Calculated properties

compound	symmetry	experiment	method	remark	formation energy [eV per atom]
InBPSb	P3m1, No. 156	-	DFT-PBEsol	-	0.15
cadmium selenite	R-3c, No. 167	CdSeO3 (phase not stated): formation enthalpy = -137.5 kcal/mol (298 K)	DFT (r2SCAN)	-	-0.57
potassium azide	R-3m, No. 166	KN3 (I4/mcm): formation enthalpy = -0.33 kcal/mol	r2SCAN+D3(BJ)	doubtful: it includes the strain energy of another functional's geometry	-0.20
TlGaPAs	R3m, No. 160	-	DFT (LDA)	-	-0.07
WMoSi4	P4/mmm	-	rSCAN	doubtful: it includes the strain energy of another functional's geometry	-0.37
MoGeSi	I4mm, No. 107	-	DFT (LDA)	doubtful: it includes the strain energy of another functional's geometry	-0.36
YScAlN3 (yttrium scandium aluminum nitride)	P3m1, No. 156	-	PW91	-	-1.50
HfSiC2	P-4m2, No. 115	-	LAK	-	-0.08
NbRe intermetallic	Cmme, No. 67	-	MACE-MPA-0 (machine-learned potential)	-	-0.01
D019 Ti3Sn	P63/mmc	-	PET-OMat-S (machine-learned potential)	-	-0.31
ScAlN2	P3m1	-	rev-vdW-DF2	-	-1.63
LuIn3 intermetallic	Pm-3m, No. 221	-	AM05	doubtful: it includes the strain energy of another functional's geometry	-0.38
ScCu2 intermetallic	I4/mmm, No. 139	-	DFT-PBEsol	-	-0.25
Ru4AlSi3	Im-3m	-	PET-OMAD-S (machine-learned potential)	-	-0.76
HfRuTi2N4 (hafnium ruthenium titanium nitride)	P4mm, No. 99	-	r2SCAN+SOC	doubtful: it includes the strain energy of another functional's geometry	-1.31
TaMo3 intermetallic	Cmmm, No. 65	-	DFT (r2SCAN)	-	-0.07
TiTa2VC4 (titanium tantalum vanadium carbide)	P4/mmm, No. 123	-	DFT-PBE	-	-0.68
Zr3ScN4 (zirconium scandium nitride)	Pm-3m, No. 221	-	PET-OMAD-S (machine-learned potential)	-	-2.04
TaRhCo2 intermetallic	P4/mmm, No. 123	-	MACE-MPA-0 (machine-learned potential)	-	-0.35
In3AlSb4	P-43m	-	PET-OMAD-S (machine-learned potential)	-	-0.08
TiVC2	P4/mmm	-	DFT-PBEsol	-	-0.72
SnSi3	Fmm2	-	MACE-MPA-0 (machine-learned potential)	-	0.19
HfZr2N3 (hafnium zirconium nitride)	I4/mmm, No. 139	-	PET-OMat-S (machine-learned potential)	-	-1.82
B2 CaCd	Pm-3m	-	DFT-PBEsol	-	-0.36
AuAg2Sn intermetallic	P-3m1, No. 164	-	PET-MAD-S 1.6 (machine-learned potential)	-	0.09
TiTaCu2 intermetallic	P4/mmm, No. 123	-	DFT (LDA)	-	0.06
Ru3Ir	P-6m2	-	DFT-PBEsol	-	-0.03
WRuGe2 (tungsten ruthenium germanide)	Fm-3m, No. 225	-	DFT-PBE	-	0.26
Ta3MoC2 (tantalum molybdenum carbide)	P3m1, No. 156	-	DFT-PBEsol	-	-0.55
HfSnSe4 (hafnium tin selenide)	I-4, No. 82	-	DFT-PBEsol	-	-0.57
SrSi2	P6/mmm	SrSi2 (I41/amd): formation enthalpy = -120.9 kJ/mol (298 K, Knudsen effusion mass spectrometry and weight loss)	RPBE	-	-0.27
InBP2	R3m, No. 160	-	DFT-PBE	-	0.15